Calculated properties

SnTaS2 in P63/mmc; r2SCAN+rVV10; magnetic moment: 0.00 μB per atom
B2 thallium bromide; r2SCAN+rVV10; shear elastic modulus: 12 GPa; Young's modulus: 32 GPa [expt.: shear modulus 8.9 GPa, Young's modulus 24 GPa]
CoNi2Se4 in No. 12; DFT-r2SCAN; volume: 16.8 Å³/atom
AlAuZr in No. 216; DFT-r2SCAN; magnetic moment: 0.00 μB per atom
Cl4MnNa2 in No. 55; r2SCAN+U+rVV10; volume: 22.1 Å³/atom [expt.: volume 22.66 Å³/atom (diffraction)]
Ba2CrO4 in No. 64; a study of an altermagnet's splitting in HSE06 (with r2SCAN+U's k-mesh correction) (remark: from a coarse k-mesh); HSE06 mean altermagnetic band splitting: 0.052 eV
BaI2 (barium iodide) in No. 129; r2SCAN+rVV10; formation energy from the elements: -2.03 eV per atom [expt.: BaI2 (PbCl2 type, Pnma): formation enthalpy -144 kcal/mol (298 K)]
BiCuO8W2 in No. 2; DFT-HSE06; theoretical Eg^dir: 2.45 eV [expt.: smallest direct gap 1.95 eV (triclinic, powder, UV-vis absorption)]
K3CuO3 in P63/m; PBE0; Eg (PBE0): 3.06 eV
Ga3Gd6Pd in No. 12; DFT-r2SCAN; formation energy from the elements: -0.57 eV per atom
NaPZn in No. 129, start: HSE06; GW (G0W0 from HSE06); theoretical bandgap: 2.19 eV
cristobalite-type BPO4 in I-4; G0W0 with the Bethe-Salpeter equation (from r2SCAN) (remark: estimated for the indirect exciton, with the direct one at 10.26 eV); theoretical Eg^opt (G0W0+BSE): 9.99 eV